Experiment gives CuCl (F-43m) a highest zone-centre phonon of 173 cm⁻¹ (single crystal, 80 K, Raman). At the GFN1-xTB (tight binding) level, beta-CuCl (remark: without LO-TO splitting) shows a highest zone-center phonon frequency of 255 cm⁻¹.
In the lab, BeO (P63mc) shows a highest zone-centre phonon of 1097 cm⁻¹ (bromellite, Raman). According to Tersoff (force field), bromellite (BeO) (remark: without LO-TO splitting) has a highest zone-center phonon frequency of 1189 cm⁻¹.